- Mg2PCl (space group R3m), +2.4% biaxial strain in the (0001) plane: MACE-MPA-0 (machine-learned potential) (remark: without LO-TO splitting) highest-frequency Γ mode without LO–TO splitting 366 cm^-1
- A15 Cr3Pt, started as Pm-3n: revTPSS volume per atom 12.2 Å³ per atom [observed: volume = 13.03 Å³/atom (diffraction)]